When monoclinic ordered MoSe₀.₅Te₁.₅ in #6 is calculated with GGA-PBEsol (remark: doubtful: it includes the strain energy of another functional's geometry), the formation enthalpy is -0.29 eV/atom.

We ran rSCAN on a neutral tantalum vacancy defect (site 1 of 3) in tetragonal Al5 Ta3 in #123 (32-atom supercell) and found that its density of states N(E) averaged over approximately E_F ± 0.4 eV is 0.458 states/eV per atom.

When orthorhombic Ir1 O4 Ti1(010) in #65 (6.5 Å thick film) is calculated with PW91 (remark: doubtful: it includes the strain energy of another functional's geometry), the surface energy γ is 0.83 J m-2.

We ran DFT-LDA on cubic Al1 Mo6 Si1 in #200 and found that its density of states N(E) averaged over approximately E_F ± 0.4 eV is 0.483 states/eV per atom.

We ran SevenNet-l3i5 (machine-learned potential) on tetragonal ordered CdTe₀.₂₅Se₀.₅S₀.₂₅ in #111 and found that its modulus of rigidity (Hill average) is 13.58 GPa, its Young's modulus (Voigt–Reuss–Hill average) is 36.94 GPa, its highest Γ-point phonon frequency of the simulation cell is 232.8 cm-1, its mixing energy relative to Cd₄Se₃S and Cd₄Te₃S in the P4̄3m structure is 5.826 meV/atom, its VRH Poisson's ratio is 0.360 and its polycrystalline longitudinal sound velocity is 3.443 km/s.

When monoclinic Hf1 O8 Ti2 V1 in #6 is calculated with rSCAN, the largest on-site spin moment is 0.738 μ_B.

When monoclinic ordered Cu₂Zn₀.₅Hg₀.₅SiSe₄ in #5 is calculated with PET-OMAD-S (machine-learned potential), the formation enthalpy is -0.32 eV/atom.

We ran PBE+D4 on the (001) surface of Mg2ZnSi2 in P2/c (16.7 Å film) (remark: doubtful: it includes the strain energy of another functional's geometry) and found that its surface energy γ is 0.93 J m-2.

We ran DFT-LDA on cubic Ba1 O6 Sc1 Sr1 Ta1 in #216 and found that its θ_D^el is 563.5 K.

When neutral antisite molybdenum on the tungsten sublattice (next to 4 S and 2 Se) in monoclinic ordered W₀.₅Mo₀.₅S₁.₂₅Se₀.₇₅ in #6 (24-atom supercell) is calculated with PBE+D3(BJ), the average outward movement of the atoms coordinating the defect site is -0.002 Å and the maximum displacement of a host atom from its unrelaxed position is 0.007 Å.

When the (110) surface of Li2ClF in P4/mmm (4.8 Å film) is calculated with HSE06@PBE (remark: doubtful: the cells may differ in a second way, such as a distortion that only some of them made, so their differences needn't come from the stated change), the theoretical VBM–CBM gap is 7.76 eV.

We ran MACE-MPA-0 (machine-learned potential) on Fe2CoNi2 in I4/mmm and found that its volume is 11.5 Å3/atom.

We ran GGA-PBEsol on monoclinic S6 Si2 Sn1 in #5 (remark: doubtful) and found that its direction-averaged hole mass m_h (harmonic mean) is 2.017 m_0.

When zincblende MgTe is calculated with RPBE, the electron effective mass is 0.18 m_0.

When niobium substituting for tungsten in tetragonal O6 Re1 W1 in #123 (site fraction 1/4) is calculated with GGA-PBE, the unit-cell edge length a is 3.817 Å, the unit-cell parameter c is 7.646 Å, the average of the 6 shortest interatomic distances from the doping site is 1.962 Å and the relative change in volume per atom is 0.952 %.

When an atomically thin sheet of 24H-CdI₂ (3L) is calculated with PBE+D3(BJ), the theoretical VBM–CBM gap is 2.29 eV. Experimentally, bulk CdI2 (phase not stated) has a band gap of 3.48 eV.

When Zn2SeS in P3m1 is calculated with PBE0+D3(BJ)-ATM, the theoretical minimum direct band gap is 3.287 eV.

We ran GGA-PBE on tetragonal Hg1 Na2 O2(100) in #139 (3.5 Å thick film) and found that its IP is 3.11 eV.

When a (010)-oriented surface of bismite (Bi₂O₃) (12.1 Å thick film) is calculated with rSCAN, the electron affinity is 2.79 eV.

We ran DFT-LDA on rhombohedral N2 Si1 Zn1 in #160 and found that its volume is 10.2 Å3/atom.

We ran r2SCAN+D3(BJ) on trigonal Cs2 F6 Ge1 in #164 (remark: doubtful: it includes the strain energy of another functional's geometry) and found that its formation enthalpy is -3.04 eV/atom.

When cubic Ag2 Se1 in #225 is calculated with PET-MAD-S 1.6 (machine-learned potential), the volume is 21.9 Å3/atom. Experiment gives Ag2 Se1 (P212121) a volume of 19.86 Å³/atom (290 K, diffraction).

We ran DFT-LDA on O substituting for N (next to 1 Al, 2 Ga and 1 Sc) in ScGaAl2N4 in Pm (under +1.6% of biaxial strain in the (001) plane ({10-10} on the underlying hexagonal axes), 6.25% O) and found that its theoretical maximum gap around the Fermi energy is 2.511 eV and its theoretical E_LUMO − E_HOMO is 0.000 eV.

When a neutral magnesium vacancy defect (next to 3 S and 1 Se) in monoclinic ordered Mg₀.₄Zn₀.₆S₀.₈Se₀.₂ in #8 (30-atom supercell) is calculated with r2SCAN+D4 (remark: doubtful: the moment doesn't fit the electron count, so bands are partly filled on this k-mesh), the total spin magnetic moment of the cell is 1.164 μ_B and the largest on-site spin moment is 0.218 μ_B.